DFT results

Crystal & Space group & Case & Method & Mean atomic volume [A^3/atom] & observed \\
\hline
cubic Fe$_{3}$Si & Fm$\bar{3}$m, #225 & no spin & MS1 & 10.3 & Fe3Si (Fm-3m): volume = 11.34 Å³/atom (diffraction) \\
monoclinic AgCu$_{2}$Al & Pm, #6 & +1.2% uniaxial strain along [010] & r2SCAN meta-GGA & 13.8 & - \\
trigonal RbMgCrI$_{6}$ & P312, #149 & - & HSE06 hybrid DFT & 43.2 & - \\
CoPtIr2Ge2Si6 & Pm & -2% biaxial strain in the (001) plane & DFT (PBEsol) & 15.0 & - \\